Simulation summary

| crystal | space group | case | method | remark | volume [Å³ per atom] | measured |
|---|---|---|---|---|---|---|
| Cl2Li2NbP2Ta | P-6m2, #187 | - | PBE+D3(BJ) | - | 16.3 | - |
| rhombohedral double perovskite Ba2BiO6Ta | - | +1% equibiaxial strain in (0001) | revTPSS | - | 16.1 | - |
| Cu2SSe | P3m1 | - | SevenNet-l3i5 (machine-learned potential) | - | 18.3 | - |
| O8Si3W | C2/m, #12 | - | DFT (PBE) | - | 8.9 | - |
| Al2GaN4Y | Cmmm, #65 | +4.5% equibiaxial strain in (010) | PET-OMAD-S (machine-learned potential) | - | 10.7 | - |
| bcc Fe | Im-3m | - | EAM (force field) | - | 11.8 | volume = 11.70 Å³/atom (8 K, diffraction) |
| InNi3 | Pmmm | - | PET-OMat-S (machine-learned potential) | - | 13.1 | - |
| YScAl2N4 | Pmmm | - | MACE-MPA-0 (machine-learned potential) | - | 11.2 | - |
| HfSeTe | P3m1, #156 | at 2 GPa | PBE+D3(BJ) | - | 25.1 | - |
| NW | P6_3/mmc, #194 | - | DFT (PBEsol) | - | 10.0 | NW (P-6m2): volume = 10.23 Å³/atom (diffraction) |
| WZ AlAs | - | -1% equibiaxial strain in (10-10) | DFT (PBEsol) | - | 22.7 | unstrained AlAs (F-43m): volume = 22.67 Å³/atom (diffraction) |
| In2MnSnTe4 | I-42m, #121 | - | DFT (PBEsol) | - | 29.1 | - |
| C3Si5 | Cm, #8 | -2.4% equibiaxial strain in (001) | PET-OMat-S (machine-learned potential) | - | 12.4 | - |
| alpha-cristobalite O2Si | - | - | non-SCC DFTB (tight binding) | - | 13.5 | volume = 14.11 Å³/atom (10 K, diffraction) |
| InO7ScSi2 | C2, #5 | - | DFT (PBEsol) | - | 11.8 | - |
| Al2PSb | R3m, #160 | -0.8% equibiaxial strain in (0001) | DFT (PBE) | - | 25.1 | - |
| Mg4Cr2O7 | Cmce | - | PBE+U | - | 10.5 | - |
| Co3Fe | R-3m, #166 | - | DFT (PBEsol) | - | 10.6 | - |
| Mg2Cd3SeTe4 | Cm | -1.5% uniaxial strain along [010] | DFT (PBE) | - | 33.8 | - |
| Cl3I3Na2Pb2 | P-4m2, #115 | at 0.5 GPa | PET-OMat-S+D3(BJ) (machine-learned potential) | - | 39.9 | - |
| Fe6GePt | P4/mmm, #123 | uniaxial strain ∥ [001]: -0.8% | SevenNet-l3i5 (machine-learned potential) | doubtful: it relaxed to a cell whose proportions differ from the given one's by over 8% | 12.8 | - |
| CoSi2Zr | P4/mmm, #123 | - | DFT (PBE) | - | 14.4 | - |
| AlCu2InO4 | P-3m1, #164 | -1.5% equibiaxial strain in (10-10) | DFT (PBEsol) | - | 11.5 | - |
| cubic perovskite AlO3Y | - | - | DFT (r2SCAN) | - | 10.0 | AlO3Y (P63/mmc): volume = 12.34 Å³/atom (diffraction) |
| AuInSSe | R3m, #160 | - | PET-OMat-S (machine-learned potential) | - | 21.4 | - |
| BiSb3Te6 | R-3m, #166 | - | PET-OMat-S+D3(BJ) (machine-learned potential) | - | 32.5 | - |
| Ag | - | at 7.5 GPa | GFN1-xTB (tight binding) | - | 17.9 | Ag (Fm-3m) at ambient pressure: volume = 17.05 Å³/atom (293 K, diffraction) |
| Co3Ni3Cd2C2 | Pmmm | - | MACE-MPA-0 (machine-learned potential) | - | 11.4 | - |
| IrSi | Pmmn, #59 | at 8 GPa | PET-OMAD-S (machine-learned potential) | - | 13.0 | IrSi (Pnma) at ambient pressure: volume = 13.99 Å³/atom (diffraction) |
| GeSiTi | C2/c, #15 | - | DFT (PBEsol) | - | 14.7 | - |
| TaVCSi | R3m | - | PET-OMat-S (machine-learned potential) | - | 12.9 | - |
| rock salt AlN | - | at 1.5 GPa | DFT (PBE) | - | 8.4 | AlN (P63mc) at ambient pressure: volume = 10.43 Å³/atom (diffraction) |